DFT results

LDA run on ZnGeN2 (I-42d), +1% biaxial strain in the (001) plane finished: calculated band gap = 1.8 eV; vs expt.: unstrained ZnGeN2 (Pna21): band gap 3.2 eV
LDA run on monoclinic GeSiSn (Cm) finished: calculated band gap = 0.0 eV
r2SCAN0 run on trigonal titanium tin platinum sulfide (Ti2SnPtS8) (P3m1) finished: calculated band gap = 1.8 eV
GGA-PBEsol run on tetragonal mercury zinc selenide (Hg3ZnSe4) (I-42m) finished: calculated band gap = 0.0 eV
HSE run on rock salt magnesium selenide (Fm-3m), ε_[001] = +1.2%, uniaxial finished: calculated band gap = 2.6 eV; vs expt.: unstrained MgSe (zinc blende, F-43m): band gap 4.05 eV (300 K)
DD-RSH-CAM run on tetragonal B3N2P (I-4m2), pressure: 5 GPa finished: calculated band gap = 2.3 eV
HSE run on orthorhombic zinc monoarsenide, pressure: 12 GPa finished: calculated band gap = 0.9 eV; vs expt.: ZnAs (Pbca) at ambient pressure: band gap 0.9 eV (diffuse reflectance)
HSE run on monoclinic Cl5FKPdRb2 (Cm) finished: calculated band gap = 0.0 eV
optB88-vdW run on LaLuInF7 (Amm2) finished: calculated band gap = 4.1 eV
GW (G0W0@HSE06) run on tetragonal BGa3P4 (P-4m2) finished: calculated band gap = 1.7 eV
PBEsol+SOC run on trigonal Sc3MnPb2 intermetallic (P-3m1) finished: calculated band gap = 0.0 eV
r2SCAN+SOC run on monoclinic Zn2ScPd2 intermetallic (C2/m) finished: calculated band gap = 0.0 eV
vdW-DF run on rhombohedral magnesium zinc oxide (MgZnO2) (R3m), pressure: 2 GPa finished: calculated band gap = 2.0 eV; vs expt.: Mg0.5Zn0.5O (alloy): band gap 4.5 eV (film, metastable solid solution)
AM05 run on Pt5Ni (Amm2) finished: calculated band gap = 0.0 eV
GW (G0W0@HSE06) run on Ca2PtO4 (Cmmm) finished: calculated band gap = 4.0 eV
HLE17 run on rhombohedral indium gallium aluminum phosphide (InGaAl3P5) (R3m) finished: calculated band gap = 1.7 eV
AM05 run on tetragonal In5NSb4 (I-4) finished: calculated band gap = 0.0 eV
HSE run on orthorhombic Au2S3Si (Cmc21) finished: calculated band gap = 2.0 eV
HSE run on cubic TiRhBi intermetallic (F-43m) finished: calculated band gap = 1.3 eV
revTPSS run on Y2Sc2AlN5 (R3m), +2% uniaxial strain along [1-100], other dimensions held (remark: doubtful: the gap is so narrow that the bands may be crossed or inverted) finished: calculated band gap = 0.1 eV
HSE run on rhombohedral scandium yttrium aluminum oxide (Sc2YAlO6) (R-3) finished: calculated band gap = 6.1 eV
HSE run on orthorhombic Ga2InPd3Rh3Zn3 (Cmm2), pressure: 8 GPa finished: calculated band gap = 0.0 eV
HSEsol run on rhombohedral AgInSe2 (silver indium diselenide) (R-3m), ε_[1-100] = +1.5%, uniaxial finished: calculated band gap = 0.2 eV; vs expt.: unstrained AgInSe2 (chalcopyrite, I-42d): band gap 1.24 eV
PBEsol+D3(BJ) run on monoclinic BiBr2SbTe2 (Pm), cell parameters taken from BiSbTe2I2 finished: calculated band gap = 1.0 eV